Simulation summary

At the rSCAN level, a neutral V vacancy (next to 6 N) in V3CN2 (P-3m1) (24-atom cell, from the pure elements) (remark: doubtful: it includes the strain energy of another functional's geometry) shows an E_form of 1.8 eV.
According to PBEsol, a neutral vacancy on the sulfur sublattice in a sheet of Mo2WS6 (36 atoms/cell) has an ionization potential (IP) of 5.9 eV.
At the optB86b-vdW level, the (10-10) face of Al3Cu2Ni (P-3m1) (slab thickness = 10.7 Å) (remark: doubtful: it includes the strain energy of another functional's geometry) shows a surface formation energy of 1.5 J m⁻².
According to RPBE, the (110) face of Li2GeO3 (Cmc21) (slab thickness = 9.5 Å) has an electron affinity (EA) of 2.0 eV.
At the r2SCAN+D3(BJ) level, neutral antisite selenium on the sulfur sublattice in Al4Se3S (P3m1) (32-atom simulation cell, with respect to the elemental phases) shows an E_form of 0.4 eV.
At the LDA level, the (111) face of L12 Zn3Ti (slab thickness = 8.9 Å) shows a work function Φ of 4.4 eV.
According to PBE, AlGaIn2P4 (Amm2) has a calculated band gap of 1.0 eV. When Al0.25Ga0.25In0.5P (alloy, F-43m) is measured, the band gap is 2.25 eV (disordered alloy, at direct-indirect crossover composition).
At the PBEsol+SOC level, CuSrSb (P63/mmc) shows a near-Fermi-level density of states (DOS, window half-width ≈ 0.4 eV) of 0.256 states/eV per atom.
At the PBEsol level, the (10-10) face of TiSe (P63/mmc) (slab thickness = 8.7 Å) shows a work function Φ of 3.9 eV.
According to PBE, Al2NP (R3m) has a unit cell dimension a of 3.486 Å and a lattice constant c of 17.50 Å.
According to PBEsol, SnSiO4 (I41md) has a one-third of the trace of the high-frequency dielectric tensor of 4.023, a directionally averaged long-wavelength refractive index of 2.006 and a Δn (ne − no) of 0.081.
At the PET-MAD-S 1.6 (machine-learned potential) level, a neutral vacancy on the tungsten sublattice in MoWTe4 (P-6m2) (24-atom simulation cell, with respect to the elemental phases) (remark: doubtful: it includes the strain energy of another functional's geometry) shows an E_form of 2.1 eV.
At the PBEsol level, the (110) surface of Sn2S3Se (Imm2) (15.7 Å film) shows an average nearest-neighbour interatomic distance of 2.562 Å, a height difference between the highest and lowest nuclei in the film of 13.86 Å and a minimum interatomic distance of 2.475 Å.
At the PBEsol level, a (11-20)-oriented slab of LaSr (approx. thickness 12 Å, Na instead of the outermost Sr) shows a calculated band gap of 0.0 eV.
According to revPBE, the (010) face of PdPtSi2 (Pmc21) (slab thickness = 18.2 Å) (remark: doubtful: it includes the strain energy of another functional's geometry) has a surface formation energy of 1.8 J m⁻².
According to MACE-MPA-0 (machine-learned potential), monoclinic BiBaO3 (C2/m) has a cell volume per atom of 17 Å3/atom. When it is measured, the volume is 16.51 Å³/atom (diffraction).